Crystal & Space group & Case & Theory & Remark & Result & experiment \\
\hline
rhombohedral gallium sulfide Ga2S3 & R-3c & - & CAM-B3LYP & - & V/N 18.3 Å³ per atom & Ga2S3 (Cc): volume 21.34 Å³/atom (294 K, diffraction) \\
tetragonal strontium tin telluride Sr4SnTe5 & I4/mmm & - & DFT-r2SCAN & - & lattice parameter a 4.697 Å; c-axis length 33.32 Å; theoretical density 5.002 g/cm^3; avg. NN distance rNN 3.295 Å & - \\
cubic intermetallic VCo & Pm-3m & - & DFT-PBEsol & - & net spin moment 0.91 Bohr magnetons per atom & - \\
orthorhombic intermetallic WAl2 & Cmcm & - & optB86b-vdW & - & V/N 15.1 Å³ per atom & - \\
GeSi6C & R3m & +0.8% uniaxial strain along [1-100] & DFT-PBEsol & without LO-TO splitting & highest-frequency Γ mode without LO–TO splitting 734 cm^-1 & - \\
tetragonal iron sulfide FeS & P4/nmm & +2% uniaxial strain along [100], other dimensions held & r2SCAN+D3(BJ) & - & avg. NN distance rNN 2.145 Å; minimum distance from Fe to its nearest neighbors 2.145 Å; longest Fe–neighbour distance in the first coordination sphere 2.156 Å & - \\
rhombohedral ZnAlSbTe & R3m & - & DFT-PBEsol & without LO-TO splitting & highest-frequency Γ mode without LO–TO splitting 318 cm^-1 & - \\
trigonal HfSSe & P3m1 & - & N12 & - & calculated minimum direct band gap 0.957 eV & - \\